Simulation summary

With rVV10, we obtain for WVTe4 (P-6m2) an elastic stiffness constant C$_{44}$ of 14.06 GPa, a maximum spin magnetic moment on a single atom of 1.016 μB and a ν (Hill average) of 0.239.
Calculations on ZnPd$_{2}$Cu (Fm$\bar{3}$m, No. 225) (+0.8% equibiaxial strain in (110)) with LDA yield a DOS within ~0.2 eV of E$_{F}$ of 0.175 states/eV per atom and an average v$_{F}$ of 9.478 10⁵ m/s.
Calculations on B$_{2}$CO (I$\bar{4}$2d, No. 122) (P = 5 GPa) with AM05 yield a theoretical lowest direct bandgap of 3.518 eV.
With r2SCAN, we obtain for LaPdCu$_{4}$ (Cmmm, No. 65) (remark: without LO-TO splitting) a highest Γ-point phonon frequency of 259 1/cm.
Calculations on Mg$_{3}$Hf$_{2}$TiZr$_{3}$Pd$_{3}$ (Cmm2, No. 35) with LDA (remark: doubtful: it includes the strain energy of another functional's geometry) yield a formation energy per atom of -0.37 eV per atom.
With HSE06, we obtain for monoclinic Ag$_{2}$CO$_{3}$ (-1.5% equibiaxial strain in (010)) (remark: doubtful: it relaxed to a cell whose proportions differ from the given one's by over 8%) an atomic volume of 13.4 Å^3/atom. In experiments on unstrained Ag2CO3 (P21/m), the volume is 12.57 Å³/atom (diffraction).
Calculations on BaTa$_{2}$O$_{6}$ (P4/mmm, No. 123) (same cell size and shape as SrTa$_{2}$O$_{6}$) with SOGGA (remark: without LO-TO splitting) yield a highest Γ-point phonon frequency of 937 1/cm.
With r²SCAN-L, we obtain for MgHg2Cd2S5 (Imm2) an atomic volume of 25.3 Å^3/atom.
With PET-MAD-S 1.6 (machine-learned potential), we obtain for MoPt (Pmma) an atomic volume of 15.1 Å^3/atom.
Calculations on KLuO$_{2}$ (P6$_{3}$/mmc, No. 194) with TASK yield an effective mass of electrons of 0.74 mₑ.
Calculations on osbornite (TiN) (+0.5% equibiaxial strain in (001)) with PBEsol yield a DOS within ~0.2 eV of E$_{F}$ of 0.404 states/eV per atom, an average v$_{F}$ of 7.275 10⁵ m/s, a direction-averaged ω$_{p}$ of 7.856 eV, a ħω_p,ab of 7.829 eV, a c-axis Drude plasma frequency of 7.911 eV and a bulk resistivity × MFP, directional mean of 5.994 10⁻¹⁶ Ω m². Experiment gives unstrained TiN (Fm-3m) a plasma energy of 7 eV.
Calculations on In4AlP3Sb2 (Imm2) (at 6 GPa) with SevenNet-0 (machine-learned potential) yield a frequency of the lowest Γ-point optical mode (negative values denote imaginary frequencies) of 24.22 1/cm.
With TASK, we obtain for ZnBeSe2 (I-42d) (+4.5% shear strain between [110] and [001]) a theoretical bandgap energy of 3.89 eV.
Calculations on half-Heusler ZrCoAs (+2.4% equibiaxial strain in (001)) with r²SCAN-L yield a theoretical lowest direct bandgap of 1.829 eV.
Calculations on Ta2CdC (P63/mmc) with HSE06 yield a theoretical bandgap energy of 0.00 eV.
Calculations on Ni$_{5}$InTe (P4/mmm, No. 123) with OFR2 yield an atomic volume of 13.8 Å^3/atom.
Calculations on AgInAt$_{4}$ (I$\bar{4}$, No. 82) (+1.6% equibiaxial strain in (001)) with LDA yield a theoretical bandgap energy of 1.16 eV.
Calculations on WSnSe3Te (P3m1) with r²SCAN+rVV10 (remark: without LO-TO splitting) yield a highest Γ-point phonon frequency of 292 1/cm.
Calculations on PbVAsO$_{6}$ (P312, No. 149) with r²SCAN+SOC yield a hole effective mass m$_{h}$* harmonically averaged over directions of 0.594 mₑ.
Calculations on Sc6Ni2PdZn3 (Cmmm) with LDA (VWN) yield a theoretical bandgap energy of 0.00 eV.
With SevenNet-l3i5 (machine-learned potential), we obtain for ordered In$_{0.6}$Al$_{0.4}$As$_{0.2}$Sb$_{0.8}$ (R3m, No. 160) (-1% equibiaxial strain in (0001)) an atomic volume of 32.2 Å^3/atom.
Calculations on Ga$_{2}$AlN$_{3}$ (I$\bar{4}$m2, No. 119) (-2.25% equibiaxial strain in (110)) with LDA yield a strain energy E$_{s}$ of 10.29 meV atom⁻¹ and an average in-plane stress (tensile positive) of -6.649 GPa.
With r²SCAN+SOC, we obtain for ordered Mg$_{0.25}$Cd$_{0.25}$Hg$_{0.5}$Te (I$\bar{4}$2m, No. 121) (remark: doubtful: it includes the strain energy of another functional's geometry) a formation energy per atom of -0.51 eV per atom.
Calculations on Sc$_{2}$YN$_{3}$ (Cmcm, No. 63) with PBEsol yield an atomic volume of 12.3 Å^3/atom.
With PET-OMAD-S (machine-learned potential), we obtain for MoSTe (F-43m) an atomic volume of 21.8 Å^3/atom.
With PET-OMat-S (machine-learned potential), we obtain for tetragonal LaNbO$_{4}$ (uniaxial [001] strain of -3%) an atomic volume of 14.3 Å^3/atom. Experiment gives unstrained LaNbO4 (C2/c) a volume of 13.85 Å³/atom (diffraction).
With LDA, we obtain for BiSeO (I4/mmm, No. 139) (remark: doubtful: it includes the strain energy of another functional's geometry) a formation energy per atom of -0.92 eV per atom.
Calculations on AlSb (P4$_{2}$/mnm, No. 136) (uniaxial [110] strain of -0.5%) with PBEsol yield a theoretical lowest direct bandgap of 0.895 eV. In the lab, unstrained AlSb (zincblende, F-43m) shows a smallest direct gap of 2.22 eV (298 K, electroreflectance).
Calculations on CaMgAgAuZn (C2221) with r²SCAN+D3(BJ)-ATM+SOC yield a formation energy per atom of -0.41 eV per atom.
With PBEsol, we obtain for NaLaTe2 (R3m) an atomic volume of 34.4 Å^3/atom.
Calculations on YGaSe$_{2}$ (R$\bar{3}$m, No. 166) with WC yield an effective mass of electrons of 0.55 mₑ.
Calculations on Ba$_{2}$Mg$_{2}$P$_{2}$O (I4/mmm, No. 139) with GAM yield a theoretical bandgap energy of 0.59 eV.